Simulation summary

monoclinic Sb$_{2}$S$_{3}$ (antimony trisulfide) (C2/m, no. 12) by vdW-DF-C09 -> atomic volume 23.1 A^3/atom; vs expt.: Sb2S3 (Pnma): volume = 24.37 Å³/atom (diffraction)
orthorhombic Sr$_{2}$HfZrO$_{6}$ (Amm2, no. 38) by rVV10 -> atomic volume 14.5 A^3/atom
In2Ga4PAs5 (Pm), +1.6% biaxial strain in the (001) plane by PET-MAD-S 1.6 (machine-learned potential) -> atomic volume 24.8 A^3/atom
TaWSi4 (C2/m) by DFT-PBE -> atomic volume 14.2 A^3/atom